Within HSE, double perovskite TaInSr<sub>2</sub>O<sub>6</sub> is found to have a calculated minimum vertical gap between the valence and conduction bands of 6.00 eV, a calculated fundamental gap including spin–orbit effects of 5.85 eV and a calculated minimum vertical band gap in the presence of SOC of 5.95 eV. In experiments on TaInSr2O6 (P21/c), the band gap is 3.84 eV (powder, diffuse reflectance).